Calculated properties

[r2SCAN+D3(BJ)] antimony (Sb) in Pm-3m, no. 221, Pm-3m starting model (remark: doubtful): DOS within ~0.4 eV of E_F = 0.461 states/eV per atom
[SevenNet-0 (machine-learned potential)] Ni3PdIn2 in I4mm: volume per atom = 15.7 Å³ per atom
[DFT (PBE)] Sn₃Si₇ in Imm2, no. 44: directionally averaged hole effective mass (harmonic mean) = 0.157 mₑ
[DFT (LDA)] MgZnO2 in R-3m, +2.4% uniaxial strain along [0001], other dimensions held: directionally averaged hole effective mass (harmonic mean) = 1.074 mₑ
[MACE-MPA-0 (machine-learned potential)] NbTa₂C₃ in P-3m1, no. 164: C44 = 233.0 GPa, Voigt-Reuss-Hill Poisson ratio ν_VRH = 0.265, polycrystalline longitudinal sound velocity = 7.280 km/s, polycrystalline transverse sound velocity = 4.114 km/s, Debye temperature from elastic wave velocities = 607.6 K
[DFT (PBE)] AuGaTe₂ in R3m, no. 160: frequency of the lowest Γ-point optical mode (negative values denote imaginary frequencies) = 45.66 cm-1
[DFT (PBEsol)] Cd₃BeSe₄ in Cmmm, no. 65: D_calc = 6.544 g/cm^3, mean NN distance = 2.557 Å, a = 7.794 Å, b lattice parameter = 11.00 Å, cell length c = 3.918 Å, mean Be-site bond distance (CN = 2) = 2.250 Å
[PW91] platinum diselenide (PtSe₂), 2D slab, uniaxially strained in-plane by -1.2%, normal to a shortest lattice vector (remark: doubtful: the k-points may have missed a band edge, or a crossing of bands): computed energy band gap = 1.35 eV
[DFT (PBEsol)] KLaTi2O6 in P4/mmm, started as Cm: D_calc = 5.208 g/cm^3, mean NN distance = 2.092 Å, a = 3.886 Å, cell length c = 7.805 Å, shortest Ti nearest-neighbor distance = 1.903 Å
[DFT (PBEsol)] MgTaNbO6 in P-421m, -2.4% uniaxial strain along [001] (remark: without LO-TO splitting): highest phonon wavenumber at q = 0 (without LO–TO splitting) = 871 cm-1
[DFT (r2SCAN)] cubic barium zirconate: computed minimum direct energy gap = 3.959 eV [lab value: smallest direct gap 5.3 eV (cubic perovskite, Γ-Γ)]
[PET-OMat-S (machine-learned potential)] Zn2Mn2N in Cmmm (remark: doubtful: it relaxed to a cell whose proportions differ from the given one's by over 8%): shear modulus (VRH average) = 38.23 GPa, Young's modulus (Voigt–Reuss–Hill average) = 100.6 GPa, maximum zone-centre phonon frequency ω_max of the modelled cell = 602.4 cm-1, Voigt-Reuss-Hill Poisson ratio ν_VRH = 0.316, polycrystalline longitudinal sound velocity = 4.661 km/s, polycrystalline transverse sound velocity = 2.417 km/s
[PBE+D3] Ga₂Al₃P₃As₂ in Cm, no. 8, -4.5% biaxial strain in (100), no Poisson relaxation: directionally averaged hole effective mass (harmonic mean) = 0.267 mₑ
[DFT (PBEsol)] HfSnGe₂O₈ in Cmm2, no. 35, (001) biaxial strain, ε = +2.25%: maximum first-shell Ge–neighbour separation r_max = 2.010 Å, strain along the (001) plane normal = -1.326 %
[DFT (PBEsol)] L12 MnPt₃: net magnetic moment μ = 1.06 μB/atom [lab value: net moment 1.01 μB/atom (give or take 0.08, on a bulk sample)]
[DFT (r2SCAN)] CoAgAl in P3m1, no. 156: net magnetic moment μ = 0.51 μB/atom
[DFT (PBEsol)] Sr₂ZrRuO₆ in I4/m, no. 87, +2% biaxial strain in (001), no Poisson relaxation: mean NN distance = 2.133 Å, shortest bond length from O to its first coordination sphere = 1.974 Å, maximum first-shell O–neighbour separation r_max = 2.097 Å
[PBE+D3(BJ)] AlB₂N₃ in P-6m2, no. 187, under an applied pressure of 4 GPa: a = 2.675 Å, cell length c = 18.38 Å, D_calc = 2.642 g/cm^3, mean NN distance = 1.588 Å, shortest bond length from N to its first coordination sphere = 1.544 Å, maximum first-shell N–neighbour separation r_max = 1.676 Å
[DFT (PBE)] CaSnZr2Se6 in P4/mmm: ΔE_f = -0.91 eV per atom
[DFT (PBEsol)] W4Ag in Fmmm, +2.4% biaxial strain in the (001) plane, other dimensions held: DOS within ~0.2 eV of E_F = 0.588 states/eV per atom
[DFT (PBEsol)] SnTi₃S₈ in P-4, no. 81: ΔE_f = -0.86 eV per atom
[DFT (PBEsol)] Al₃As₂Sb in P3m1, no. 156, ε_[1-100] = -0.75%, uniaxial: computed minimum direct energy gap = 0.334 eV
[MACE-MPA-0 (machine-learned potential)] CsCl-type MnAu: volume per atom = 16.6 Å³ per atom
[DFT (PBEsol)] monoclinic BaBiO3 in C2/m, +1% biaxial strain in the (100) plane: DOS within ~0.2 eV of E_F = 0.039 states/eV per atom